| crystal | symmetry | measured | theory | remark | result |
|---|---|---|---|---|---|
| orthorhombic ReCoO4 | Cmmm | - | r²SCAN+U+rVV10 | - | maximum on-site magnetic moment 2.52 Bohr magnetons; μ0M 0.00 T; energy by which FM order is favored over the best competing order -25 meV per magnetic atom |
| galaxite (Al2MnO4) | - | ordered moment 3.7 μB (spinel, for Mn, neutron diffraction) | r²SCAN+U | - | maximum on-site magnetic moment 4.01 Bohr magnetons; μ0M 0.00 T; energy by which FM order is favored over the best competing order -28.3 meV per magnetic atom |
| BaLaCoO4 | Cmmm | - | r2SCAN | the magnetic order is undecided | maximum on-site magnetic moment 2.72 Bohr magnetons; μ0M 0.00 T; Fermi-level spin polarization magnitude 0.0 %; energy by which FM order is favored over the best competing order -3 meV per magnetic atom |
| orthorhombic PtPdMn2 | Pmmm | PtPdMn2 (L1_0 (CuAu-I type), Pt/Pd disordered, P4/mmm): ordered moment 4.093 μB (for Mn, 296 K, neutron powder diffraction) | r2SCAN | - | maximum on-site magnetic moment 4.07 Bohr magnetons; μ0M 0.00 T; Fermi-level spin polarization magnitude 0.0 %; energy by which FM order is favored over the best competing order -185 meV per magnetic atom |
| rhombohedral VMgLa2O6 | R-3 | - | r²SCAN+U | - | maximum on-site magnetic moment 0.79 Bohr magnetons; μ0M 0.10 T; energy by which FM order is favored over the best competing order 3 meV per magnetic atom |
| rhombohedral Fe5ZnO8 | R3m | Zn0.5Fe2.5O4 (alloy, spinel, Fd-3m): saturation moment per atom 0.829 μB | r²SCAN+U | - | maximum on-site magnetic moment 3.97 Bohr magnetons; μ0M 1.08 T; energy by which FM order is favored over the best competing order -111.4 meV per magnetic atom |
| westerveldite (FeAs) | - | ordered moment 0.5 μB (MnP type, for Fe, double-helical magnetic order) | PBE | - | maximum on-site magnetic moment 1.12 Bohr magnetons; μ0M 0.00 T; Fermi-level spin polarization magnitude 0.0 %; energy by which FM order is favored over the best competing order -40 meV per magnetic atom |
| orthorhombic EuBO3 | P212121 | - | r2SCAN | - | maximum on-site magnetic moment 5.99 Bohr magnetons; μ0M 1.30 T; energy by which FM order is favored over the best competing order 5 meV per magnetic atom |